Task: estimate the PBE0@PBE result for the (1 1 0) surface of antifluorite potassium hexachloroplatinate (slab thickness = 10.3 Å).
Answer: calculated min. direct gap 3.985 eV

Task: estimate the DFT-r2SCAN result for the (11-20) surface of LaLuCO (R3m) (slab thickness = 7.1 Å).
Answer: calculated min. direct gap 0.909 eV

Task: estimate the HSE06@PBE result for the (0001) surface of α-quartz silica (P3<sub>2</sub>21) (slab thickness = 12.7 Å).
Answer: calculated min. direct gap 5.786 eV
Experimentally, bulk SiO2 (P42/mnm) has an optical gap of 8.75 eV (single crystal, 290 K, optical absorption threshold).

Q: What does HSEsol give for the (1 0 0) surface of LiAgF<sub>2</sub> (lithium silver fluoride) (Pmn2<sub>1</sub>) (slab thickness = 9.4 Å)?
A: The calculated min. direct gap is 3.271 eV.

Q: What does DFT-PBEsol give for the (1 0 0) surface of magnesium metasilicate (C2/m) (slab thickness = 18.8 Å)?
A: The calculated min. direct gap is 4.412 eV.
In experiments on bulk MgSiO3 (enstatite, Pbca), the band gap is 8.8 eV (300 K, normal-incidence specular reflectance).

Q: What does DFT-PBEsol give for the (11-20) surface of PbZnSSe (P3m1) (7.9 Å film) (remark: doubtful: the cells may differ in a second way, such as a distortion that only some of them made, so their differences needn't come from the stated change)?
A: The calculated min. direct gap is 1.622 eV.

Task: estimate the DFT-PBE result for wurtzite indium phosphide.
Answer: calculated min. direct gap 0.498 eV
As measured, InP (P63mc) has a band gap of 1.42 eV (nanostructure, 300 K, photoluminescence).

Task: estimate the DFT-PBE result for ordered Hf<sub>0.5</sub>Ti<sub>0.5</sub>O<sub>2</sub> (Pmn2<sub>1</sub>).
Answer: calculated min. direct gap 3.419 eV

Q: What does DFT (LDA) give for the (11-20) surface of yttrium orthoaluminate (R-3c) (slab thickness = 10.5 Å)?
A: The calculated min. direct gap is 4.088 eV.

Task: estimate the PBE0@PBE result for the (11-20) surface of HfSiC2 (R3m) (6.6 Å film).
Answer: calculated min. direct gap 2.355 eV

Task: estimate the DFT-HSE06 result for the (001) surface of rock-salt PbSe (Fm-3m) (15.6 Å film).
Answer: calculated min. direct gap 1.249 eV
As measured, bulk PbSe (rocksalt, Fm-3m) has a smallest direct gap of 0.29 eV (300 K).

Q: What does WC give for the (11-20) surface of In2NAs (R3m) (3.9 Å film)?
A: The calculated min. direct gap is 1.698 eV.

Q: What does PBE0@PBE give for the (1 1 0) surface of chalcopyrite silver gallium sulfide (I-42d) (slab thickness = 6.1 Å)?
A: The calculated min. direct gap is 3.700 eV.
As measured, bulk AgGaS2 (I-42d) has a band gap of 2.73 eV.

Q: What does DFT-HSE06 give for the (100) surface of MgTe3 (P-421m) (11.7 Å film) (remark: doubtful: the cells may differ in a second way, such as a distortion that only some of them made, so their differences needn't come from the stated change)?
A: The calculated min. direct gap is 1.535 eV.

Q: What does RPBE+D3(BJ) give for a nanosheet of BiInSe<sub>3</sub> (bismuth indium selenide) (R3m) (2L)?
A: The calculated min. direct gap is 1.154 eV.

Task: estimate the DFT (LDA) result for scandium aluminate (R3c).
Answer: calculated min. direct gap 4.663 eV

Q: What does WC give for the (11-20) surface of ordered SnS<sub>0.5</sub>Te<sub>0.5</sub> (R-3m) (slab thickness = 8.5 Å)?
A: The calculated min. direct gap is 0.717 eV.

Task: estimate the DFT-PBE result for the (11-20) surface of ordered Hg<sub>0.5</sub>Zn<sub>0.5</sub>S (P3m1) (slab thickness = 6.0 Å).
Answer: calculated min. direct gap 1.792 eV

Q: What does DFT (LDA) give for α-germanium selenide?
A: The calculated min. direct gap is 0.817 eV.
Measurements on it find a smallest direct gap of 1.15 eV (single crystal, room-temperature absorption).

Task: estimate the DFT-r2SCAN result for galena (lead sulfide) (Fm-3m).
Answer: calculated min. direct gap 0.754 eV
When it is measured, the smallest direct gap is 0.41 eV (rocksalt, 300 K, direct).

Q: What does HSE06@PBE give for Hf<sub>3</sub>S<sub>5</sub>Se (Cm)?
A: The calculated min. direct gap is 1.720 eV.
In experiments on Hf3S5Se (alloy, P-3m1), the band gap is 1.73 eV (300 K, optical absorption edge).

Q: What does LAK give for the (0 1 0) surface of silver copper sulfide (Cmcm) (slab thickness = 13.7 Å)?
A: The calculated min. direct gap is 0.993 eV.
In experiments on bulk AgCuS (room-temperature orthorhombic (beta), Cmc21), the band gap is 1.25 eV (powder, 300 K, diffuse reflectance).

Q: What does HSE06@PBE give for the (11-20) surface of KO<sub>3</sub>Br (R3m) (slab thickness = 6.0 Å)?
A: The calculated min. direct gap is 6.442 eV.

Task: estimate the DFT (LDA) result for the (10-10) surface of alpha-beryllium oxide (slab thickness = 7.0 Å).
Answer: calculated min. direct gap 5.716 eV
Experiment gives bulk BeO (P63mc) a band gap of 10.5 eV (300 K, average over anisotropy).

Task: estimate the DFT-HSE06 result for PbFCl-type barium hydride chloride.
Answer: calculated min. direct gap 4.605 eV

Task: estimate the DFT-PBE result for AlBAs<sub>2</sub> (R3m).
Answer: calculated min. direct gap 0.463 eV

Q: What does DFT-PBEsol give for the (0 1 0) surface of cobalt diarsenide (P2<sub>1</sub>/c) (slab thickness = 11.6 Å) (remark: doubtful: the gap is so narrow that the bands may be crossed or inverted)?
A: The calculated min. direct gap is 0.248 eV.
In the lab, bulk CoAs2 (P21/c) shows a band gap of 0.35 eV (thermal gap, approximate).

Task: estimate the DFT-PBEsol result for the (0 0 1) surface of Ruddlesden-Popper barium orthoplumbate (I4/mmm) (slab thickness = 6.6 Å).
Answer: calculated min. direct gap 1.943 eV

Q: What does PBE0@PBE give for Ga2TeSe (P3m1)?
A: The calculated min. direct gap is 1.363 eV.
As measured, GaTe0.5Se0.5 (alloy, monoclinic, C2/m) has a band gap of 1.8 eV (nanostructure, photoluminescence).

Q: What does RPBE give for the (1 1 0) surface of rock salt silver chloride (slab thickness = 11.9 Å)?
A: The calculated min. direct gap is 1.224 eV.
As measured, bulk AgCl (Fm-3m) has a smallest direct gap of 5.15 eV.

Task: estimate the r²SCAN+rVV10 result for a sheet of HfSSe (P3m1) (2 layers).
Answer: calculated min. direct gap 1.864 eV

Q: What does DFT-r2SCAN give for ordered Ga<sub>0.6</sub>Al<sub>0.4</sub>Sb (Imm2)?
A: The calculated min. direct gap is 0.958 eV.
Measurements on Ga0.6Al0.4Sb (alloy, F-43m) find a band gap of 1.16 eV (300 K, cast ingot, p-type 8.6e17 to 2.8e18 cm-3, optical).